First-principles data

formula & space group & case & theory & remark & result & expt. \\
\hline
ordered Ga$_{0.25}$Al$_{0.75}$Sb(11$\bar{2}$0) surface & R3m, no. 160 & 11.0-Å-thick slab & LDA & - & valence band maximum below the vacuum level 4.82 eV & - \\
L10 iron platinum(101) surface & - & 13.1-Å-thick slab & GGA-PBEsol & - & average nearest-neighbour interatomic distance 2.622 Å; vertical distance between the film's topmost and bottommost nuclei 10.83 Å; closest atom–atom distance 2.607 Å & - \\
CoNiSi$_{2}$(110) surface & Pmm2, no. 25 & 8.6-Å-thick slab & r²SCAN+rVV10 & - & density of electronic states g(E) within roughly 0.2 eV on either side of the Fermi level 0.466 states/eV per atom; spin polarization near the Fermi level -25.72 %; maximum site-projected spin moment 0.620 μB & - \\
CdSnS$_{2}$ & P4/mmm, no. 123 & - & PBE+D3(BJ) & - & atomic volume 22.1 Å³ per atom & - \\
ordered Ga$_{0.25}$Al$_{0.75}$As(11$\bar{2}$0) surface & P$\bar{3}$m1, no. 164 & 3.7-Å-thick slab & GGA-PBE & - & computed E$_{g}$ 0.00 eV & bulk Ga0.25Al0.75As (alloy, F-43m): band gap = 2.0 eV (300 K, indirect, Schottky barrier photoresponse) \\
bcc iron(001) surface & - & 5.7-Å-thick slab & GGA-PBE & - & surface energy σ 2.54 J/m² & Fe (Im-3m): mean surface energy = 1.95 J/m² \\
NiFe & Pmmn & (100) surface, 3.8 Å film & LDA & - & net magnetization 1.69 Bohr magnetons per atom & - \\
D022 titanium trialuminide(100) surface & - & 5.7-Å-thick slab & GGA-PBEsol & - & average nearest-neighbour interatomic distance 2.703 Å; vertical distance between the film's topmost and bottommost nuclei 3.884 Å; closest atom–atom distance 2.662 Å & - \\
BaMg$_{2}$ & - & (10$\bar{1}$0)-cut slab, approximately 11 Å thick & LDA & - & density of electronic states g(E) within roughly 0.2 eV on either side of the Fermi level 0.966 states/eV per atom & - \\
ordered BiSbS$_{0.5}$Te$_{1.5}$Se & Pm, no. 6 & - & PBE+D3(BJ) & - & enthalpy of formation -0.25 eV per atom & - \\
Ga$_{2}$AlNP$_{2}$(100) surface & Imm2, no. 44 & 7.3-Å-thick slab & WC & - & valence band maximum below the vacuum level 5.16 eV & - \\
2H-silicon carbide & P6$_{3}$mc, no. 186 & P at the Si position, biaxial ε$_{∥}$ = -0.75% on (0001), doping level 1/18 & SevenNet-l3i5 (machine-learned potential) & - & ΔE$_{sub}$ 0.85 eV & - \\
MgPb & - & (100) film, about 11 Å thick (on the ordered crystal's own axes), with Li for the outermost Mg & WC & - & electron work function 3.41 eV & - \\
Zn2C & P42/mnm & (001) surface, 6.6 Å film & optB86b-vdW & - & electron work function 5.13 eV & - \\
fcc cobalt(111) surface & - & 10.0-Å-thick slab & MACE-MPA-0 (machine-learned potential) & - & surface energy σ 2.26 J/m² & Co (Fm-3m): mean surface energy = 1.95 J/m² (solid at melting point) \\
InAlO$_{3}$ & R32, no. 155 & Sn at the In position, 25% Sn doping & GGA-PBEsol & doubtful: the k-mesh, or the interpolation on it, may be too coarse & M$_{tot}$ per cell 0.092 μB; maximum site-projected spin moment 0.035 μB & - \\
Ge3Si3N8 & Pm & C substituting for N (site 1 of 8), 6.25% C & GGA-PBEsol & - & cell parameter a 7.924 Å; b-axis length 3.003 Å; lattice constant c 7.950 Å; avg. dopant–NN distance (3 neighbors) 1.846 Å; change in cell volume per atom 1.387 % & - \\
cubic perovskite BZO & - & neutral vacancy on the Zr sublattice, 40-atom cell, chemical potentials of the pure elements & r²SCAN & - & defect formation enthalpy ΔH$_{f}$ 17.34 eV & - \\
BiSbSeTe2 & R3m & sheet, 2 layers & r²SCAN+D3(BJ) & doubtful & electron affinity χ 4.34 eV & - \\
TaNbCN & Cm & (010) surface, 7.5 Å film & r²SCAN & doubtful: it includes the strain energy of another functional's geometry & surface energy σ 2.91 J/m² & - \\
Sn3MoO8 & Immm & - & LDA & - & atomic volume 12.0 Å³ per atom & - \\
ordered InGa$_{0.5}$Al$_{0.5}$O$_{3}$ & P$\bar{6}$m2, no. 187 & Mg at the In position, 25% Mg doping & WC & doubtful: a missing or small moment may come from starting with too little spin, or none & M$_{tot}$ per cell 0.000 μB; maximum site-projected spin moment 0.000 μB & - \\
Cd$_{8}$Zn$_{3}$HgS$_{2}$Se$_{10}$ & P1, no. 1 & As at the Se position (site 4 of 10), substituted fraction x = 1/10 & RPBE & - & computed maximum gap around the Fermi energy 0.680 eV; computed gap between the highest occupied and lowest unoccupied levels 0.000 eV & - \\
SnPtS$_{2}$Se$_{2}$ & Pm, no. 6 & P at the Se position (next to 1 Pt and 2 Sn), substituted fraction x = 1/8 & PBE+D3(BJ) & - & cell parameter a 5.124 Å; b-axis length 3.739 Å; lattice constant c 6.448 Å; avg. dopant–NN distance (3 neighbors) 2.514 Å; change in cell volume per atom -3.533 % & - \\
GeSi$_{3}$C$_{3}$Sn & P3m1, no. 156 & - & PET-OMat-S (machine-learned potential) & - & enthalpy of formation 0.37 eV per atom & - \\
Sr$_{2}$MgB$_{2}$S$_{6}$ & C2/m, no. 12 & neutral vacancy on the Sr sublattice, periodic cell with 33 atoms & HSE06@PBE & - & computed maximum gap around the Fermi energy 2.921 eV; computed gap between the highest occupied and lowest unoccupied levels 2.921 eV & - \\
InCu3O2 & R-3m & neutral Cu vacancy, 24-atom cell & revPBE & doubtful & density of electronic states g(E) within roughly 0.4 eV on either side of the Fermi level 0.165 states/eV per atom & - \\
ordered GaTe$_{0.75}$S$_{0.25}$ & - & two-dimensional crystal & GGA-PBE & - & enthalpy of mixing from the two-dimensional end members GaS and GaTe of the same structure type 32.31 meV per atom & - \\
Sc$_{2}$In & P6$_{3}$/mmc, no. 194 & - & MACE-MPA-0 (machine-learned potential) & - & enthalpy of formation -0.38 eV per atom & - \\
Al$_{6}$P$_{4}$SbAs(010) surface & Cm, no. 8 & 17.9-Å-thick slab & LDA & - & valence band maximum below the vacuum level 5.12 eV & - \\
MgZnO2 & P3m1 & (11-20) surface, 6.5 Å film & HSE06@PBE & - & computed minimum direct energy gap 4.004 eV & MgZnO2 (alloy, P63mc): band gap = 4.5 eV (film) \\
AlCu & P-1 & neutral Al vacancy (next to 6 Al and 6 Cu), 30-atom cell, Al-rich & GGA-PBE & - & defect formation enthalpy ΔH$_{f}$ 0.99 eV & - \\